{"compound": "HLi", "space_group": "#225", "system": "+2% biaxial strain in the (001) plane, other dimensions held", "measured": "unstrained HLi (Fm-3m): electronic permittivity = 3.6 (low temperature), refractive index = 1.9 (prism indices at 436-589 nm extrapolated to infinite wavelength)", "method": "GGA-PBEsol", "lowest optical phonon at the zone centre (negative if imaginary) [cm⁻¹]": 553.5, "mean electronic relative permittivity": 4.633, "long-wavelength refractive index (mean over directions)": 2.152, "birefringence (extraordinary less ordinary index)": -0.040}
{"compound": "Hg5S3Te2", "space_group": "I-4m2", "method": "PET-OMat-S (machine-learned potential)", "lowest optical phonon at the zone centre (negative if imaginary) [cm⁻¹]": 16.44}
{"compound": "CdSeSnTe", "space_group": "#25", "method": "PET-OMat-S (machine-learned potential)", "lowest optical phonon at the zone centre (negative if imaginary) [cm⁻¹]": 25.43}
{"compound": "As3BiIn3P", "space_group": "#38", "method": "PET-MAD-S 1.6 (machine-learned potential)", "lowest optical phonon at the zone centre (negative if imaginary) [cm⁻¹]": 29.25}
{"compound": "Mg4HfN4", "space_group": "P-43m", "method": "GGA-PBEsol", "lowest optical phonon at the zone centre (negative if imaginary) [cm⁻¹]": 200.9, "mean electronic relative permittivity": 5.596, "long-wavelength refractive index (mean over directions)": 2.366, "birefringence (extraordinary less ordinary index)": 0.000}
{"compound": "MgZnNF", "space_group": "P-6m2", "system": "-3% biaxial strain in the (0001) plane", "method": "GGA-PBEsol", "lowest optical phonon at the zone centre (negative if imaginary) [cm⁻¹]": 133.3}
{"compound": "As5Ga4In3N2", "space_group": "#160", "method": "PET-OMAD-S (machine-learned potential)", "lowest optical phonon at the zone centre (negative if imaginary) [cm⁻¹]": 17.07}
{"compound": "Cu2AlGaO4", "space_group": "P-3m1", "method": "r2SCAN meta-GGA", "lowest optical phonon at the zone centre (negative if imaginary) [cm⁻¹]": 63.28}
{"compound": "MgO2Sn", "system": "two-dimensional crystal", "method": "DFT-LDA", "lowest optical phonon at the zone centre (negative if imaginary) [cm⁻¹]": 205.5}
{"compound": "NaO4Zn", "space_group": "#10", "method": "GGA-PBEsol", "lowest optical phonon at the zone centre (negative if imaginary) [cm⁻¹]": 97.00}
{"compound": "ordered AlAs0.5Sb0.5", "space_group": "#160", "method": "PBEsol+D3(BJ)", "lowest optical phonon at the zone centre (negative if imaginary) [cm⁻¹]": 53.10}
{"compound": "Ga2In5Sb7", "space_group": "#160", "method": "MACE-MPA-0 (machine-learned potential)", "lowest optical phonon at the zone centre (negative if imaginary) [cm⁻¹]": 19.88}
{"compound": "CaCdZnS3", "space_group": "P3m1", "system": "-1% biaxial strain in the (0001) plane", "method": "GGA-PBE", "lowest optical phonon at the zone centre (negative if imaginary) [cm⁻¹]": 29.23, "mean electronic relative permittivity": 5.236, "long-wavelength refractive index (mean over directions)": 2.288}
{"compound": "MoN5Nb4", "space_group": "#71", "method": "PET-MAD-S 1.6 (machine-learned potential)", "lowest optical phonon at the zone centre (negative if imaginary) [cm⁻¹]": -282.2}
{"compound": "WMo", "space_group": "Cmmm", "system": "+2% biaxial strain in the (100) plane, other dimensions held", "method": "PET-OMat-S (machine-learned potential)", "lowest optical phonon at the zone centre (negative if imaginary) [cm⁻¹]": 127.5}
{"compound": "γ′-Co3W", "method": "PET-OMat-S (machine-learned potential)", "lowest optical phonon at the zone centre (negative if imaginary) [cm⁻¹]": 143.9}